DFT results

With DFT-PBE, we obtain for orthorhombic HgCl2 [#62] (remark: it relaxed far from the starting structure) a lattice constant a of 14.070 Å, a lattice constant b of 6.800 Å and a lattice constant c of 4.264 Å. In the lab, it shows a = 12.735, b = 5.963, c = 4.325 Å (diffraction, on the paper's own axes). With MACE-MPA-0 (a learned potential that was trained on PBE), at its own relaxed structure and not DFT's, we obtain for antifluorite Li2S [#225] a volume of 15.7 Å³ per atom. As measured, it has a volume of 15.62 Å³/atom (diffraction). Calculations on CaGeO3 perovskite [#62] with DFT (r2SCAN) yield a bulk modulus of 198 GPa. In experiments on it, the bulk modulus is 198 GPa (perovskite, isotropic aggregate). Calculations on double perovskite Ba2MgWO6 with PBE+D3 (remark: of the electrons alone, at long wavelengths) yield a refractive index of 2.13 and a birefringence of 0.000. Calculations on A15 Nb3Ge with r2SCAN+D4 yield a longitudinal speed of sound of 5.61 km/s, a transverse speed of sound of 2.73 km/s and a Debye temperature of 355 K. Experimentally, it has a longitudinal speed of sound of 5.78 km/s (300 K), a transverse speed of sound of 2.9 km/s (300 K) and a Debye temperature of 302 K. With r2SCAN0, we obtain for BiMg2VO6 [Pnma] a volume of 13.0 Å³ per atom. Calculations on CaMg2Bi2 [P-3m1] with r2SCAN, corrected for spin-orbit coupling yield a formation energy of -0.67 eV per atom. With DFT-PBEsol, we obtain for cubic Y3Fe5O12 [#230] a formation energy of -2.22 eV per atom. In the lab, it shows a formation enthalpy of -4980 kJ/mol (cubic garnet, powder, 298 K, oxide melt drop solution calorimetry). With r2SCAN, corrected for spin-orbit coupling, we obtain for K3Ta2AsS11 [Cc] a formation energy of -0.98 eV per atom. With revTPSS, we obtain for α-Sr3(PO4)2 a lattice constant a of 5.393 Å and a lattice constant c of 19.865 Å. Experimentally, it has a = 5.389, c = 19.79 Å (rhombohedral, hexagonal axes). With DFT (LDA), we obtain for cubic NiO an electronic permittivity of 38.0. In the lab, NiO (Fm-3m) shows an electronic permittivity of 5.4. With SCAN, we obtain for orthorhombic InBr [#63] a volume of 32.5 Å³ per atom. As measured, InBr (Cmcm) has a volume of 32.67 Å³/atom (diffraction). With r2SCAN+rVV10, we obtain for Ni3B [Pnma] a formation energy of -0.25 eV per atom. As measured, it has a formation enthalpy of -88.9 kJ/mol (orthorhombic, 298 K). Calculations on orthorhombic In4Te3 [#58] with BLYP (remark: it relaxed far from the starting structure) yield a lattice constant a of 13.649 Å, a lattice constant b of 17.668 Å and a lattice constant c of 4.588 Å. When it is measured, a = 12.749 Å (single crystal, single-crystal X-ray diffraction, on the paper's own axes). Calculations on rock salt CoO [#225] with r2SCAN0 yield a spin moment of Co of 2.64 μB. As measured, it has an ordered moment of 3.864 μB (for Co, 100 K, neutron powder diffraction). Calculations on cubic PtAs2 [#205] with PBE0 yield an isotropic shear modulus of 106 GPa, an isotropic Young's modulus of 262 GPa, an isotropic Poisson's ratio of 0.231, an elastic constant C11 of 355 GPa, an elastic constant C12 of 66.0 GPa and an elastic constant C13 of 66.0 GPa. With OFR2, we obtain for L12-ordered CoPt3 an elastic constant C33 of 355 GPa, an elastic constant C44 of 120 GPa and an elastic constant C66 of 120 GPa. Experiment gives it a C44 of 102 GPa (L12 ordered (Cu3Au type), single crystal, 300 K, inelastic neutron scattering). Calculations on tetragonal BaNd2ZnO5 [#140] with B3LYP (remark: 4f levels left out) yield a computed least direct gap of 5.15 eV. Calculations on 1T-VSe2 with rVV10 yield a formation energy of -0.63 eV per atom. With DFT (r2SCAN), we obtain for scheelite CaWO4 a highest phonon at Γ with LO-TO splitting of 933 cm⁻¹. With r2SCAN+rVV10, corrected for spin-orbit coupling, we obtain for orthorhombic Ag2WO4 [#34] a formation energy of -1.42 eV per atom. Experiment gives Ag2WO4 (phase not stated) a formation enthalpy of -221.2 kcal/mol, or -1.37 eV/atom (298 K). With r2SCAN+D3, we obtain for TbN [Fm-3m] an isotropic shear modulus of 132 GPa, an isotropic Young's modulus of 317 GPa, an isotropic Poisson's ratio of 0.198, an elastic constant C11 of 365 GPa, an elastic constant C12 of 80.4 GPa and an elastic constant C13 of 80.4 GPa. Calculations on In2BP3O12 [P63/m] with hybrid DFT (HSE06) yield a volume of 12.8 Å³ per atom. As measured, it has a volume of 12.42 Å³/atom (293 K, diffraction). With vdW-DF3-opt2, we obtain for orthorhombic LiClO4 [#62] a lattice constant a of 8.667 Å, a lattice constant b of 6.741 Å and a lattice constant c of 4.815 Å. Measurements on it find a = 8.645, b = 6.851, c = 4.825 Å (173 K, diffraction, on the paper's own axes). With MS2, we obtain for monoclinic K3Nb2AsSe11 [#9] a formation energy of -0.79 eV per atom. Calculations on hexagonal close-packed Ru with DFT (LDA) yield a longitudinal speed of sound of 7.22 km/s, a transverse speed of sound of 4.19 km/s and a Debye temperature of 587 K. Experimentally, it has a longitudinal speed of sound of 6728 m/s (polycrystal, 293 K), a transverse speed of sound of 3668 m/s (polycrystal, 293 K) and a Debye temperature of 600 K (0 K). With DFT-PBE, we obtain for rhombohedral Sr3Cr2O8 [#166] a computed band gap of 0.00 eV. With MS2, we obtain for orthorhombic InI [#63] a volume of 36.0 Å³ per atom. Experimentally, it has a volume of 37.20 Å³/atom (diffraction). With HSEsol, we obtain for double perovskite Cs2NaFeCl6 [Fm-3m] a computed band gap of 3.10 eV. In the lab, it shows an optical gap of 2.1 eV (roughly, at room temperature, by optical absorption and photoluminescence, on a single crystal). With revPBE, we obtain for PrLuSe3 [Cmcm] a lattice constant a of 4.077 Å, a lattice constant b of 13.284 Å and a lattice constant c of 10.071 Å. In experiments on it, a = 4.005, b = 12.996, c = 9.865 Å (193 K, diffraction, on the paper's own axes). Calculations on Ta4AlC3 MAX phase with revPBE (remark: without LO-TO splitting) yield a highest zone-center phonon frequency of 663 cm⁻¹. Experimentally, it has a highest zone-centre phonon of 685 cm⁻¹ (α, highest Raman-active mode, E1g, Raman spectroscopy). With optB86b-vdW, we obtain for B2 NiAl [Pm-3m] a lattice constant a of 2.877 Å. In the lab, it shows a = 2.887 Å (298 K).